According to WC, AgGaSSe [I212121] (on the lattice of AgInSSe) has a computed E_g (direct) of 0.432 eV. As measured, AgGaSSe (alloy, I-42d) has a band gap of 2.33 eV (nanostructure, UV-vis absorption edge extrapolation).
According to HSE06, ordered Sc0.2Al0.4Ga0.4N [#160] has a computed E_g (direct) of 3.743 eV.